| crystal | space group | case | method | remark | result | lab value |
|---|---|---|---|---|---|---|
| MnGeO₃ | Pbca, orthorhombic | - | HSE06+D3 | D3 may have made this false | computed band gap 2.7 eV | - |
| Ta₂NiS₅ | Cmcm, orthorhombic | geometry: r2SCAN-rVV10 | HSE06 with spin-orbit coupling | - | computed band gap 0.4 eV | optical gap = 0.27 eV (for direct transitions, at an unstated temperature, by infrared spectroscopy, on a single crystal) |
| Rb₂In₂(Te₄O₁₀)(TeO₃)₂ | P1̄, triclinic | based on the r2SCAN crystal structure | an optimally tuned hybrid with spin-orbit coupling | - | computed band gap 5.2 eV | - |
| scheelite-type BaMoO₄ | I4₁/a, tetragonal | - | r²SCAN | - | isotropic shear modulus 25.5 GPa; isotropic Young's modulus 67.4 GPa; isotropic Poisson's ratio 0.322; elastic constant C11 97.0 GPa; elastic constant C12 55.8 GPa; elastic constant C13 44.9 GPa | - |
| zinc-blende GaAs | F-43m | on the r2SCAN structure | G0W0 and the Wannier-Mott model, for the lowest exciton, which may be dark or indirect | with the binding by the Wannier–Mott model | computed optical gap 1.45 eV | band gap = 1.35 eV (cubic) |
| GdPt | Pnma, orthorhombic | - | r2SCAN+rVV10 | - | energy of formation -1.3 eV per atom | formation enthalpy = -218.6 kJ/mol (powder, direct synthesis calorimetry) |
| Th3P4-type La₃S₄ | - | - | AM05 | - | net moment 0.0 μB per atom | - |
| rock-salt LiH | - | - | GGA-PBEsol | - | longitudinal speed of sound 10.8 km/s; transverse speed of sound 7.31 km/s; Debye temperature 1192 K | longitudinal speed of sound = 10.05 km/s (polycrystal, 298 K, 7Li isotope, ultrasound), transverse speed of sound = 6.75 km/s (polycrystal, 298 K, 7Li isotope, ultrasound), Debye temperature = 1083 K (300 K, from elastic constants, from ultrasonic elastic constants) |
| rock-salt VN | - | - | OFR2 | - | lattice constant a 4.090 Å | a = 4.139 Å (powder) |
| CeSi | Pnma, orthorhombic | - | revPBE+D3 | - | spin moment of Ce 0.52 μB | - |
| CdMoTeO₆ | P4̄2₁m, tetragonal | - | optB88-vdW | - | volume 14 Å³ per atom | volume = 14.07 Å³/atom (293 K, diffraction) |
| CsSc(SeO₃)₂ | Pnma, orthorhombic | - | vdW-DF3-opt2 | - | volume 17 Å³ per atom | volume = 17.12 Å³/atom (298 K, diffraction) |